The (100) surface of D022 titanium trialuminide (5.7 Å thin film) was studied in GGA-PBEsol, where its electron work function equals 4.42 eV.
Experimentally, the (0001) surface of Ti (P63/mmc) has a work function of 4.6 eV ((0001) face). Within GGA-PBE, the (0001) surface of alpha-titanium (4.6 Å thin film) is found to have an electron work function of 4.26 eV.
The (100) surface of Al2Cd (space group I4/mmm, no. 139) (10.6 Å thin film) was studied in GGA-PBEsol, where its electron work function equals 4.10 eV.
A (110) film of AgCuNiSn (~9 Å thick, outermost Sn replaced by Sb) was studied in GGA-PBEsol, where its electron work function equals 4.40 eV.